| Crystal | Space group | Theory | Remark | Volume [Å³ per atom] | experimental value |
|---|---|---|---|---|---|
| HgO (mercury oxide) | Imm2 | PBE+D3(BJ) | doubtful | 17.5 | volume 16.13 Å³/atom (diffraction) |
| Ti6V13Ga7 | R-3m | PBE | - | 14.9 | - |
| RuCu | C2/m | PBEsol | - | 12.6 | - |
| rock-salt rubidium fluoride | - | PBEsol | - | 22.0 | volume 22.43 Å³/atom (diffraction) |